Computed values

Within PET-MAD-S 1.6 (machine-learned potential), zinc germanium phosphide (P-4m2) is found to have a volume of 20.0 Å³ per atom. Experiment gives ZnGeP2 (I-42d) a volume of 20.05 Å³/atom (diffraction).

VTiC2 (P4/mmm) was studied in PET-OMAD-S (machine-learned potential), where its volume equals 9.3 Å³ per atom.

Within LDA+U+SOC, GaNi2La2 (Immm) (in the Y2Ni2Ga lattice) is found to have a density of states within about 0.2 eV of the Fermi level of 0.720 states/eV per atom.

Within HSE06, Cs2Au2HfSe3S (P1) is found to have a theoretical band gap of 1.88 eV.

AlGa2In2Sb5 (R3m) was studied in MVS, where its theoretical smallest direct gap equals 1.011 eV.

MoTi4 (I4/m) was studied in PET-OMAD-S (machine-learned potential), where its formation energy equals -0.04 eV per atom.

AlLa (P63/mmc) was studied in PBEsol, where its theoretical band gap equals 0.00 eV. Experiment gives AlLa (Cmcm) a band gap of 0 eV (a metal, no gap).

Within r2SCAN, ZnPt5 (P4/mmm) is found to have a density of 19.30 g/cm³, a mean distance to the nearest neighbour of 2.719 Å, a lattice constant a of 2.775 Å, a lattice constant c of 11.63 Å and a mean distance from the Zn site to its 12 nearest neighbours of 2.700 Å.

Within MACE-MPA-0 (machine-learned potential), NiB (Pnma) is found to have a volume of 7.9 Å³ per atom. Experiment gives NiB (Cmcm) a volume of 8.02 Å³/atom (diffraction).

Within SOGGA11, HgCd3Se2STe (Cm) is found to have a formation energy of -0.48 eV per atom.

Within HSE06, SrCO3 (R3m) (-2.25% biaxial strain in the (11-20) plane) is found to have a lattice constant c of 8.424 Å, a density of 3.857 g/cm³, a mean distance to the nearest neighbour of 1.527 Å, a shortest distance from Sr to its first shell of neighbours of 2.509 Å, a longest distance from Sr to its first shell of neighbours of 2.754 Å and a strain normal to the (11-20) plane of 1.274 %. Experimentally, unstrained SrCO3 (strontianite, Pnma) has a density of 3.7 g/cm³ (298 K).

Within SevenNet-0 (machine-learned potential), CuNiCo (I4mm) is found to have a bulk modulus of 201 GPa.

Within HSE06, Al2ZnZr (Cmmm) is found to have a density of states within about 0.4 eV of the Fermi level of 0.219 states/eV per atom and a highest zone-centre vibration of the computed cell of 341.6 cm⁻¹.

Within SCAN0, Ga3PAs2 (Pmm2) is found to have a theoretical smallest direct gap of 2.487 eV.

Within r2SCAN, rhombohedral barium titanate (R3m) is found to have a lattice constant a of 5.680 Å, a lattice constant c of 6.994 Å, a density of 5.944 g/cm³, a mean distance to the nearest neighbour of 2.053 Å and a mean distance from Ti to its 6 nearest neighbours of 2.018 Å. Experiment gives it a = 5.656, c = 6.953 Å (diffraction). Experiment gives BaTiO3 (tetragonal, P4mm) a density of 6000 kg/m³, or 6 g/cm³.

Cu4LiNaK2Se4 (C2/m) was studied in r2SCAN+D3(BJ), where its formation energy equals -0.76 eV per atom.

Within PBEsol, GaMn2B6 (R-3m) is found to have a transverse speed of sound in a polycrystal of 4.007 km/s and an elastic Debye temperature of 665.0 K.

Within MS0, WVC2 (P31m) is found to have a formation energy of 0.21 eV per atom.

BaCuF3 (Pm-3m) was studied in r2SCAN (remark: doubtful: the gap is so narrow that the bands may be crossed or inverted), where its theoretical smallest direct gap equals 1.300 eV.

Within PBEsol, Bi2InAu3 (I4/mmm) (remark: without LO-TO splitting) is found to have a highest zone-center phonon of 126 cm⁻¹.

Within LAK, W4Ti2CN5 (P3m1) is found to have a density of states within about 0.4 eV of the Fermi level of 0.407 states/eV per atom.

Al3Ga2InAs4Sb2 (Cm) was studied in PBEsol, where its shear modulus (Hill average) equals 32.51 GPa, its Young's modulus (Hill average) equals 82.72 GPa, its highest zone-centre vibration of the computed cell equals 351.9 cm⁻¹, its energy of mixing from In3Al3As4Sb2 and Ga3Al3As4Sb2 in the Cm structure equals -0.338 meV/atom, its Poisson's ratio (Hill average) equals 0.272 and its Vickers hardness (empirical estimate) equals 4.910 GPa.

BeTe (P-3m1) was studied in r2SCAN+D3(BJ) (remark: without LO-TO splitting), where its highest zone-center phonon equals 480 cm⁻¹. Experimentally, BeTe (F-43m) has a highest zone-centre phonon of 461 cm⁻¹ (film, Raman scattering).

Zr2ScN3 (P-3m1) (in the YZr2N3 lattice) was studied in PBEsol, where its mean distance to the nearest neighbour equals 2.319 Å and its mean distance from the Sc site to its 6 nearest neighbours equals 2.320 Å.

Within DD-RSH-CAM, MgCaAsI (R-3m) is found to have a theoretical smallest direct gap of 4.004 eV.

LiNaK2Te2 (P-4m2) was studied in r2SCAN, where its static dielectric constant equals 8.7.

Within HSE06, AlCuAuZr (F-43m) (in the ZrNiCuAl lattice) is found to have a lowest optical phonon at the zone centre (negative if imaginary) of 141.4 cm⁻¹.

Within HSE06, Ti2CuRu (Fm-3m) is found to have a volume of 14.3 Å³ per atom.

Within r2SCAN, B2 MnNi (Pm-3m) (ε_[110] = +0.8%, uniaxial) is found to have a density of states within about 0.2 eV of the Fermi level of 0.528 states/eV per atom, a mean Fermi velocity of 4.183 10⁵ m/s, a spin polarisation near the Fermi level of -39.13 %, a largest spin moment on one atom of 3.881 μB, an energy relative to the unstrained cell of 0.536 meV/atom and a uniaxial stress, positive in tension of 1.756 GPa.

Within revTPSS, HfSnS2Se2 (P3m1) is found to have a theoretical smallest direct gap of 1.321 eV.

CuTa5 (Cmmm) was studied in rev-vdW-DF2, where its density of states within about 0.2 eV of the Fermi level equals 0.749 states/eV per atom.

Within PET-OMat-S (machine-learned potential), ordered Hf2In0.5Al0.5 (P-6m2) is found to have a shear modulus (Hill average) of 51.93 GPa, a Young's modulus (Hill average) of 133.9 GPa, an elastic constant C11 of 181.8 GPa, an elastic constant C12 of 101.5 GPa, an elastic constant C13 of 42.25 GPa and an elastic constant C33 of 218.0 GPa.